Computed values

Within PET-OMat-S+D3(BJ) (machine-learned potential), Ag3VSSe3 in R3m, rhombohedral (remark: without LO-TO splitting) is found to have a top optical phonon of 390 cm-1.

Within HSE06, Bi8Te3 in R-3m (-0.5% biaxial strain in the (0001) plane) is found to have a calculated band gap of 0.00 eV.

Within GGA-PBEsol, CrFe5Si2 in I4/mmm, tetragonal (at the lattice parameters of CrFe5Al2) (remark: doubtful) is found to have a transverse speed of sound in a polycrystal of 3.676 km/s and an elastic Debye temperature of 549.0 K.

MoCu4 in I4/m, tetragonal was studied in LDA (remark: doubtful: it includes the strain energy of another functional's geometry), where its energy of formation equals 0.33 eV/atom.

Te in Pm-3m, cubic (under an applied pressure of 1.5 GPa) was studied in r²SCAN, where its volume equals 31.6 Å³/atom. Experiment gives Te (P3121) at ambient pressure a volume of 33.99 Å³/atom (diffraction).

Within HSE06, Ba4PbO5 in I4 (on the lattice of Sr4PbO5) is found to have a calculated smallest direct gap of 3.463 eV.

Within GGA-PBEsol, BeHg4Te5 in I-4, tetragonal (biaxially strained by +2.4% in the (001) plane, cell otherwise fixed) is found to have an energy relative to the unstrained cell of 10.06 meV/atom and a mean in-plane stress, positive in tension of 2.037 GPa.

Within GGA-PBEsol, Li3BiTe4 in I4/mmm is found to have a volume of 26.2 Å³/atom.